Calculated properties

tetradymite-type Sb2SeTe2, +3% biaxial strain in (0001), no Poisson relaxation by MACE-MPA-0+D3(BJ) (machine-learned potential) (remark: without LO-TO splitting) → highest zone-center phonon 171 cm-1 [lab value: unstrained Sb2SeTe2 (rhombohedral tetradymite-type, R-3m): highest zone-centre phonon 168 cm⁻¹ (300 K, polarised micro-Raman)]
ordered Zr0.5Ti0.5CoBi (space group P-4m2), using the ZrTiCo2Sb2 cell parameters by BLYP (remark: without LO-TO splitting) → highest zone-center phonon 246 cm-1
MoPtSe4 (space group P2/m) by GFN1-xTB (tight binding) (remark: doubtful: it relaxed to a cell whose proportions differ from the given one's by over 8%; without LO-TO splitting) → highest zone-center phonon 221 cm-1
cubic barium zirconate (space group Pm-3m), using the SrZrO3 cell parameters by PET-OMAD-S (machine-learned potential) (remark: without LO-TO splitting) → highest zone-center phonon 538 cm-1 [lab value: unstrained BaZrO3 (cubic perovskite, Pm-3m): highest zone-centre phonon 516 cm⁻¹ (single crystal, infrared reflectivity with Kramers-Kronig analysis)]
Cd2MgSSe2 (space group Imm2), biaxially strained by -3.6% in the (001) plane by PET-OMAD-S (machine-learned potential) (remark: without LO-TO splitting) → highest zone-center phonon 336 cm-1
ordered InP0.75Sb0.25 (space group Cm) by PBEsol (remark: without LO-TO splitting) → highest zone-center phonon 319 cm-1
RuCoPtNi (space group Pmmm) by PBE (remark: without LO-TO splitting) → highest zone-center phonon 237 cm-1
w-BN (space group P63mc) by PBE (remark: without LO-TO splitting) → highest zone-center phonon 1110 cm-1 [lab value: BN (hexagonal, AA' stacking, P63/mmc): highest zone-centre phonon 1367 cm⁻¹ (infrared spectroscopy)]